Simulation summary

Compound & Symmetry & System & Functional & Remark & Calculated band gap [eV] & experiment \\
\hline
Ca$_{2}$FeMoBi$_{4}$ & P$\bar{4}$m2 & 1.5 GPa & PBE & - & 0.00 & - \\
Au$_{2}$InSnSb$_{2}$ & R3m & -0.75% axial strain in the [0001] direction & PBE & - & 0.00 & - \\
MgZnSe2 & P3m1 & - & r2SCAN & - & 2.39 & - \\
alpha-quartz SiO2 & P3221 & -0.5% biaxial strain in the (0001) plane & MS2 & - & 6.13 & unstrained SiO2 (quartz, P3121): band gap = 9.0 eV (approximate) \\
Hf3ZrO8 & P-43m & - & PBE0 & - & 6.69 & - \\
GeSiN$_{2}$O & P2$_{1}$ & -1% axial strain in the [010] direction & HSE06@PBE & - & 5.24 & - \\
KRbSn$_{2}$O$_{3}$ & R$\bar{3}$m & - & RPBE & - & 1.17 & - \\
cubic double perovskite Ba$_{2}$YNbO$_{6}$ & - & +1.5% [111] uniaxial strain, lateral dimensions fixed & HSE06@PBE & - & 4.76 & unstrained Ba2YNbO6 (Fm-3m): band gap = 3.8 eV (powder, diffuse reflectance) \\
2H-CuGaO2 & P63/mmc & - & PBEsol+D4 & - & 1.03 & CuGaO2 (phase not stated): optical gap = 3.6 eV (direct absorption edge, at F and L points) \\
CsInO$_{2}$ & P6$_{3}$/mmc & - & HSE06@PBE & - & 3.59 & - \\
LiMn$_{2}$Te$_{4}$ & Fd$\bar{3}$m & - & HSE06 & - & 0.00 & - \\
Ca$_{2}$SnTeO$_{6}$ & C2/m & - & HSE06@PBE & - & 2.20 & - \\
TiOF & R$\bar{3}$m & (0001) plane strained biaxially by +0.5% & SCAN & - & 0.00 & - \\
TiVHg & I4mm & - & PBEsol & - & 0.00 & - \\
GaIn5N6 & P-6m2 & - & r²SCAN+D3(BJ) & doubtful: the gap is so narrow that the bands may be crossed or inverted & 0.09 & - \\
GaAlNP & P3m1 & (0001) plane strained biaxially by -1% & LDA & - & 0.00 & - \\